Simulation summary

Calculations on Cd2SeTe [R3m] with r²SCAN yield a volume of 32.0 Å³/atom.
With MACE-MPA-0 (machine-learned potential), we obtain for trigonal Sn2GeTe3 [No. 164] (-1% biaxial strain in the (0001) plane) a volume of 30.4 Å³/atom.
Calculations on monoclinic GeSiN2O [No. 9] with GGA-PBE yield a volume of 13.3 Å³/atom.
Calculations on monoclinic Cu4AgCo [No. 6] with GGA-PBEsol yield a volume of 12.1 Å³/atom.
Calculations on tetragonal silicon(IV) selenide [No. 122] with GGA-PBE yield a volume of 27.5 Å³/atom. Experiment gives SiSe2 (Ibam) a volume of 28.28 Å³/atom (diffraction).
With PET-OMat-S (machine-learned potential), we obtain for hexagonal manganese monotelluride [No. 194] (at 4 GPa) (remark: doubtful: it relaxed to a cell whose proportions differ from the given one's by over 8%) a volume of 21.3 Å³/atom. In experiments on MnTe (Fm-3m) at ambient pressure, the volume is 26.73 Å³/atom (diffraction).
Calculations on orthorhombic Ta2NS [No. 38] (+2.4% uniaxial strain along [010]) with GGA-PBEsol yield a volume of 13.9 Å³/atom.
Calculations on tetragonal CoLiCsF4 [No. 123] with GGA-PBE yield a volume of 17.0 Å³/atom.
Calculations on InPb2NbO6 [P4/mmm] with GGA-PBEsol yield a volume of 13.7 Å³/atom.
With GGA-PBEsol, we obtain for tetragonal Al2NiRu [No. 123] a volume of 12.5 Å³/atom.
Calculations on orthorhombic TiZrHf2O8 [No. 21] with GGA-PBE yield a volume of 13.6 Å³/atom.
Calculations on cubic elemental iron [No. 225] with GGA-PBE (remark: doubtful) yield a volume of 10.3 Å³/atom. Experimentally, Fe (Im-3m) has a volume of 11.64 Å³/atom (10 K, diffraction).
With PET-OMAD-S (machine-learned potential), we obtain for hexagonal ZnK6S4 [No. 186] a volume of 28.0 Å³/atom.
Calculations on monoclinic Mo4Se3S5 [No. 8] (-2.4% biaxial strain in the (100) plane) with PBE+D3(BJ) yield a volume of 17.5 Å³/atom.
With r²SCAN, we obtain for hexagonal cadmium(II) sulfide [No. 194] a volume of 20.7 Å³/atom. In the lab, CdS (F-43m) shows a volume of 24.81 Å³/atom (diffraction).
With GGA-PBE, we obtain for monoclinic WNa3N3 [No. 9] (+1% biaxial strain in the (010) plane) a volume of 15.9 Å³/atom. Measurements on unstrained WNa3N3 (Cc) find a volume of 15.37 Å³/atom (293 K, diffraction).
With GGA-PBEsol, we obtain for rhombohedral GaScN2 [No. 166] a volume of 10.3 Å³/atom.
With rev-vdW-DF2, we obtain for TiMoS3Se [P3m1] a volume of 19.0 Å³/atom.
Calculations on cubic TlO4Cl [No. 216] (+1.5% biaxial strain in the (001) plane) with PET-OMAD-S (machine-learned potential) yield a volume of 18.2 Å³/atom. In experiments on unstrained TlO4Cl (F-43m), the volume is 18.36 Å³/atom (diffraction).
Calculations on Hf2TiC2N [P-3m1] with GGA-PBEsol yield a volume of 11.2 Å³/atom.
Calculations on tetragonal TeMoO6 [No. 127] (at 10 GPa) with CHGNet 0.3.0 (machine-learned potential) yield a volume of 12.7 Å³/atom.
With GGA-PBEsol, we obtain for orthorhombic Hf2FeNaO6 [No. 38] (remark: not the ground state) a volume of 13.4 Å³/atom.
Calculations on tetragonal AlGa3N4 [No. 115] with r2SCAN+D3(BJ) yield a volume of 11.1 Å³/atom.
Calculations on monoclinic Al3Ga3Sb2N4 [No. 8] with PET-OMat-S (machine-learned potential) yield a volume of 15.5 Å³/atom.